formula & space group & system & measured & method & remark & result \\
\hline
BaIrGa₂ & #65 & - & - & SevenNet-0 (machine-learned potential) & - & Debye temperature derived from elastic moduli 115.3 K \\
Sn₄Se₃Te & - & free-standing 2D crystal, +2.25% biaxial strain in its plane & - & HSE12s & - & calculated bandgap 1.59 eV \\
C₇H₉NO₂Se & #1 & - & - & rVV10 & doubtful & harmonic average of the effective mass of holes over crystal directions 3.776 mₑ \\
FrRb2TaTe4 & I-42m & I-42m order & - & PBEsol & - & V/N 43.7 Å^3/atom \\
Sr2Cu3O5 & Cmmm & +1% biaxial strain in the (010) plane & - & MACE-MPA-0 (machine-learned potential) & - & E_strained − E_unstrained 1.311 meV per atom; half-trace of the in-plane stress tensor (compression negative) 1.518 GPa \\
TlOBr & #59 & on the lattice of TlOCl & - & r2SCAN+D3(BJ) & - & arithmetic mean of the Voigt and Reuss shear moduli 18.56 GPa; Young's modulus E in the Hill approximation 50.54 GPa; Poisson's ratio (Voigt–Reuss–Hill average) 0.362 \\
Pb₅Zn₂Se₂Te₅ & #160 & - & - & PBEsol & - & V/N 28.8 Å^3/atom \\
Ti₄O₅ & #87 & -2% biaxial strain in the (001) plane & - & r2SCAN & - & (001) out-of-plane strain 0.867 % \\
Ti3Sn & Pm-3m & -0.8% biaxial strain in the (001) plane & - & HSE06 & doubtful & mean Fermi speed 2.308 10⁵ m/s \\
CFN & I4mm & - & - & LDA & - & E_f -0.10 eV atom⁻¹ \\
CrMnAs2 & Pmn21 & -0.5% biaxial strain in the (100) plane & - & HSE06 & doubtful: it relaxed to a cell whose proportions differ from the given one's by over 8% & calculated bandgap 0.00 eV \\
AlB2 & P6/mmm & +1.2% shear strain between [11-20] and [1-100] & - & HSE06 & - & D(E) averaged from about 0.2 eV below to about 0.2 eV above E_F 0.107 states/eV per atom \\
C2H12F6N6Ti & C2/m & at 2 GPa & - & sX-LDA & - & calculated bandgap 3.72 eV \\
Zr₂MnSi₂ & #12 & - & - & MACE-MPA-0 (machine-learned potential) & - & frequency of the lowest Γ-point optical mode (negative values denote imaginary frequencies) 106.2 cm^-1 \\
Hg₂BeTe₃ & #164 & - & - & BEEF-vdW & without LO-TO splitting & highest phonon wavenumber at q = 0 (without LO–TO splitting) 219 cm^-1 \\
Ta₈Cr & #139 & - & - & MACE-MPA-0 (machine-learned potential) & - & elastic modulus C44 48.64 GPa; Poisson's ratio (Voigt–Reuss–Hill average) 0.383; longitudinal sound velocity v_l (polycrystalline) 4.210 km s⁻¹; polycrystalline shear wave velocity 1.836 km s⁻¹; Debye temperature derived from elastic moduli 238.0 K \\
RhPdAs & #129 & - & - & HSE06 & - & E_f -0.70 eV atom⁻¹ \\
COSe & R3m & at 1 GPa & - & HSE06+D3 & - & calculated E_g (direct) 5.216 eV; harmonic average of the effective mass of holes over crystal directions 2.068 mₑ \\
Ni₂Se₃ & #148 & on the lattice of V2Se3 & - & PBEsol & - & nearest-neighbor distance averaged over all atoms 2.388 Å; average Ni-site bond length (6 nearest neighbors) 2.405 Å \\
C₁₀H₈Cl₂F₂N₂Pt & #2 & at 1.5 GPa & - & optPBE-vdW & - & electron effective mass 2.05 mₑ \\
HgInSb & #12 & - & - & optB88-vdW & - & calculated bandgap 0.00 eV \\
YLuO₃ & #62 & +3% biaxial strain in the (100) plane, other dimensions held & - & MACE-MPA-0 (machine-learned potential) & - & E_strained − E_unstrained 22.80 meV per atom; half-trace of the in-plane stress tensor (compression negative) 8.402 GPa \\
thallium lead iodide & #63 & +1.2% biaxial strain in the (001) plane & TlPbI3 (Cmcm): a = 4.622, b = 14.871, c = 11.814 Å (295 K, powder X-ray diffraction, on the paper's own axes); unstrained TlPbI3 (Cmcm): density = 6.6 g/cm³ (measured density) & r2SCAN & - & lattice parameter along the a axis 4.718 Å; b lattice parameter 15.41 Å; c 11.79 Å; ρ 6.137 g/cm^3; nearest-neighbor distance averaged over all atoms 3.292 Å; shortest bond length from Pb to its first coordination sphere 3.220 Å \\
La₅Nb₂O₁₂ & #12 & +0.75% uniaxial strain along [100] & - & vdW-DF-cx & - & D(E) averaged from about 0.4 eV below to about 0.4 eV above E_F 0.112 states/eV per atom \\